DFT results

Rb2PtS2 [Immm] / r2SCAN meta-GGA / high-frequency dielectric constant ε_∞ 4.98
LuTiO3Cl [C2/m] / r2SCAN meta-GGA / average volume per atom 14.5 Å³ per atom
Pb2TiO4 [Fmm2] / r2SCAN+rVV10 / density 8.72 g cm⁻³ / decomposition energy ΔE_d (compound minus competing phases) 72 meV/atom / cohesive energy per atom 5.37 eV per atom
3C-silicon carbide / HSE06 hybrid DFT / average volume per atom 10.3 Å³ per atom [experimental value: volume = 10.35 Å³/atom (diffraction)]
CaYCdIn [F-43m] / r2SCAN meta-GGA / ρ_ph(300 K) along the best-conducting direction (r2SCAN) 20.24 μΩ cm / resistivity anisotropy ρ_max/ρ_min (r2SCAN) 1 / Ziman resistivity ρ_e-ph at T = 77 K (r²SCAN) 4.09 μΩ cm / phonon-limited temperature coefficient of resistivity α (r2SCAN, 300 K) 0.346 % per K / Drude relaxation time at 300 K (r2SCAN) 15.3 fs / r2SCAN plasma frequency 3.98 eV
Cs5(N3)Cl4 [P4/mmm] / HSE06 hybrid DFT / calculated direct gap E_g^dir 5.33 eV
SmNbO4 (samarium niobate) [P2/c] / r2SCAN meta-GGA (remark: 4f moments left out) / magnetic moment 0.00 μB/atom
BaRhH2 [P4/mmm], wavelength: 633, thickness: 10 / r2SCAN+rVV10, from the optical spectrum / free-carrier plasma frequency ω_p 5.07 eV
Tl3Pb [Pm-3m] / PBEsol, fully quasi-harmonic / mean linear thermal expansion coefficient at 300 K (full QHA, PBEsol) 35.6 ×10⁻⁶ K⁻¹
ScPtCd [I4mm] / r2SCAN meta-GGA / average volume per atom 18.5 Å³ per atom
Ca2Ga2Te [R-3m] / r2SCAN meta-GGA / enthalpy of formation -1.07 eV per atom
CaIn2 [P6_3/mmc] / r2SCAN+rVV10 / spin polarization of the current (negative for minority spin) 0.0 % / r.m.s. velocity on the Fermi surface 6.18 10⁵ m/s / minimum plasma frequency over all directions 1.58 eV / resistivity scaling figure of merit ρ_0 × λ 71.9 10⁻¹⁶ Ω m² / ρ × λ (best axis) 59.2 10⁻¹⁶ Ω m² / resistivity × electron MFP, worst axis 126.2 10⁻¹⁶ Ω m²
K2Ge [I4/mcm], non-spin-polarized / r2SCAN meta-GGA / density 2.19 g cm⁻³ / cohesive energy per atom 1.78 eV per atom / density of states at the Fermi level 0.402 per eV per atom
NaNbO2 [P63/mmc] / r2SCAN meta-GGA / magnetic moment 0.00 μB/atom
La3YI2O12Cl2 [P2_12_12], compare: mixture / DFT-LDA / volume V calculated within the local density approximation (LDA) 14.94 Å³ per atom / energy of formation ΔE_f (DFT-LDA) -2.300 eV per atom
LiCuAl [P3m1] / r2SCAN meta-GGA / photon-energy span of the hyperbolic band 0.00 eV / CIE 1976 a,b chroma 6 / CIELAB lightness 76 / redness (a*) 3 / b* (yellowness/blueness) -5 / smallest principal value of ħω_p 5.85 eV
NaLiSb2Te4 [R-3m] / HSE06 hybrid DFT / calculated band gap E_g 1.13 eV
K2LiGaF6 [Fm-3m], temperature: 300 / Boltzmann equation in PET-MAD (on a structure that the potential relaxed and DFT didn't) / mean phonon thermal conductivity κ_ph at 300 K from the Peierls-Boltzmann equation with a learned interatomic potential 2.40 W m⁻¹ K⁻¹ / MLIP-BTE lattice thermal conductivity κ_L in the best-conducting direction at 300 K 2.40 W m⁻¹ K⁻¹ / lowest directional lattice thermal conductivity at 300 K from the Boltzmann transport equation with a machine-learning interatomic potential 2.40 W m⁻¹ K⁻¹ / ratio of maximum to minimum directional lattice thermal conductivity at 300 K from the Boltzmann transport equation with a machine learning interatomic potential 1.00 / average isotopically pure lattice thermal conductivity at 300 K (BTE, machine-learning potential) 2.40 W m⁻¹ K⁻¹ / mean relative phonon linewidth at 300 K (BTE, machine-learning potential) 4.8 %
delafossite copper aluminum oxide [R-3m], temperature: 300 / DFT (PBEsol) / lattice thermal conductivity along the most conductive direction at 300 K from the Boltzmann transport equation with PBEsol 67.76 W m⁻¹ K⁻¹ / lattice thermal conductivity along the least conductive direction at 300 K (BTE, PBEsol) 53.70 W m⁻¹ K⁻¹ / max/min anisotropy ratio of κ_lat at 300 K from Boltzmann transport calculations using the PBEsol functional 1.26 / κ_l,avg (300 K, isotopically pure, BTE, PBEsol) 59.19 W m⁻¹ K⁻¹ / mean relative phonon linewidth at 300 K (BTE, PBEsol) 1.9 % / Λ_50 (PBEsol phonon BTE, 300 K) 70.2 nm
K2CdI2F2 [I4/mmm] / optB86b-vdW / average volume per atom 26.6 Å³ per atom
rhombohedral germanium selenide / HSE06 hybrid DFT / calculated band gap E_g 0.66 eV [experimental value: GeSe (orthorhombic, Pnma): band gap = 1.14 eV (single crystal)]
NaAsF6 (sodium hexafluoroarsenate) [Fm-3m] / r2SCAN meta-GGA / magnetic moment 0.00 μB/atom
PtAu2Al6 [P-3m1] / r2SCAN meta-GGA / magnetic moment 0.00 μB/atom
LiCa2C3H [P4/mbm] / r2SCAN meta-GGA / average volume per atom 12.4 Å³ per atom [experimental value: volume = 12.48 Å³/atom (150 K, diffraction)]
Tl3V5O14 [P31m] / an optimally tuned hybrid with spin-orbit coupling / calculated band gap E_g 3.17 eV
ZrCl3 (zirconium trichloride) [C2/m] / HSE06 hybrid DFT / calculated direct gap E_g^dir 1.48 eV
FrRbO [F-43m] / r2SCANh / enthalpy of formation -0.94 eV per atom
Ba2MgUO6 [Fm-3m] / an independent-particle absorption spectrum (r2SCAN, shifted to HSE06's gap) / threshold energy hν for an absorption coefficient of 1 per micron 4.01 eV / electronic contribution to the relative permittivity at the independent-particle level 3.96 / Abbe number (ν_d) 33.8 / spread in the absorption edge across light polarizations 0.00 eV / calculated energy of the absorption threshold above the fundamental gap 0.07 eV
NaVB4 [P6/mmm] / phonons alone in r2SCAN, at 300 K / electronic mean free path ℓ at T = 300 K calculated with r²SCAN 38.1 nm
LiBiPd2O4 [P4/nmm] / HSE06 hybrid DFT / calculated band gap E_g 1.67 eV
MnCoAl2 [P4/mmm] / r2SCAN meta-GGA / enthalpy of formation -0.41 eV per atom
NbCu2Ga5 [I4/mmm] / r2SCAN meta-GGA / B_0 119 GPa